{"compound": "GaO (gallium monoxide)", "space_group": "Imm2, No. 44", "method": "HSE06", "calculated band gap Eg [eV]": 3.0}
{"compound": "Cs2SnF6 (cesium hexafluorostannate)", "space_group": "P-3m1, No. 164", "method": "HSE06", "ε(0)": 8}
{"compound": "tetragonal barium peroxide", "expt.": "highest zone-centre phonon = 843 cm⁻¹ (powder, Raman)", "method": "PBEsol", "remark": "without LO-TO splitting", "ω_max(Γ) [cm-1]": 916}
{"compound": "LiWSbO6", "space_group": "Pbcn", "method": "HSE06", "calculated band gap Eg [eV]": 3.9}
{"compound": "ordered ReSe1.5S0.5", "space_group": "P-1, No. 2", "method": "HSE06", "calculated lowest direct bandgap [eV]": 1.80}
{"compound": "Bi4Pt4Li5", "space_group": "P-43m, No. 215", "method": "r²SCAN+rVV10", "total magnetic moment per atom [μB/atom]": 0.0}
{"compound": "ZnNaP", "space_group": "P4/nmm, No. 129", "method": "r²SCAN+rVV10", "ε(0)": 15}
{"compound": "SmRhSi3", "space_group": "I4mm", "method": "PBEsol, Reuss's bound at 300 K", "PBEsol Reuss bulk modulus KR at room temperature [GPa]": 127}
{"compound": "Be4YCaSi4", "space_group": "P4/mmm, No. 123", "method": "r2SCAN", "lowest Γ-point optical vibrational wavenumber [cm-1]": -56, "frequency of the highest optical mode at q = 0 neglecting LO–TO splitting [cm-1]": 512}
{"compound": "MoLiO2", "space_group": "R-3m, No. 166", "method": "r²SCAN+U", "enthalpy of formation [eV/atom]": -2.1}
{"compound": "NaAlH4", "space_group": "I41/a", "expt.": "highest zone-centre phonon = 1762 cm⁻¹ (Raman)", "method": "r2SCAN", "frequency of the highest optical mode at q = 0 neglecting LO–TO splitting [cm-1]": 1815, "position of the strongest Raman peak between 120 and 400 cm⁻¹ [cm-1]": 200, "Raman scattering efficiency of the strongest peak in the 120–400 cm⁻¹ range [10⁻⁹ per cm and steradian]": 125.2, "total Raman efficiency S_tot in the 120–400 cm⁻¹ window without LO lines [10⁻⁹ per cm and steradian]": 237.5, "peak area of the strongest Raman mode in the 120–400 cm⁻¹ region normalized to the area of the entire spectrum [%]": 10}
{"compound": "KLiZn(N3)4", "space_group": "I222", "method": "HSE06", "calculated band gap Eg [eV]": 5.1}
{"compound": "Cu2NaAs2", "space_group": "I4/mmm, No. 139", "method": "r²SCAN+rVV10", "volumetric mass density [g/cm3]": 5.85, "energy above the convex hull of competing phases [meV atom⁻¹]": -28, "crystal binding energy relative to isolated atoms [eV/atom]": 3.37, "DOS at EF [per eV per atom]": 0.23}
{"compound": "BeAs2O6", "space_group": "P-31m, No. 162", "method": "r2SCAN", "remark": "without LO-TO splitting", "ω_max(Γ) [cm-1]": 727}
{"compound": "LuNbO4 (lutetium niobate)", "space_group": "I4_1/amd, No. 141", "method": "HSE06", "enthalpy of formation [eV/atom]": -3.1}
{"compound": "LuTe5", "space_group": "P4/nmm, No. 129", "method": "r²SCAN+rVV10", "volume per atom [Å^3/atom]": 31}
{"compound": "Zn2Ge2AsP3", "space_group": "Fmm2", "method": "r²SCAN+D4, averaged at 300 K", "avg. mh* [m_e]": 0.25}
{"compound": "InRhNbLi", "space_group": "F-43m, No. 216", "system": "start: r²SCAN", "method": "GW (G0W0 from r²SCAN)", "calculated band gap Eg [eV]": 0.8}
{"compound": "LiCs2SbCl6", "space_group": "Fm-3m, No. 225", "method": "r²SCAN+rVV10", "volume per atom [Å^3/atom]": 28}
{"compound": "InPdCa2", "space_group": "Fm-3m, No. 225", "method": "r2SCAN", "total magnetic moment per atom [μB/atom]": 0.0}
{"compound": "Ti4CO2N", "space_group": "R-3m", "method": "derived from r²SCAN and from harmonic phonons (PBEsol)", "harmonic volumetric specific heat at 298 K calculated with PBEsol [MJ/(m³·K)]": 3.15}
{"compound": "TaAg2RbS4", "space_group": "I-42m, No. 121", "method": "r²SCAN+rVV10", "volume per atom [Å^3/atom]": 25}
{"compound": "LiAlB4", "space_group": "P6/mmm", "method": "linear response in r²SCAN", "dimensionless e-ph coupling constant": 0.63}
{"compound": "TiPtO4", "space_group": "Cmmm, No. 65", "system": "start: HSE06", "method": "GW (G0W0 from HSE06)", "calculated band gap Eg [eV]": 1.7}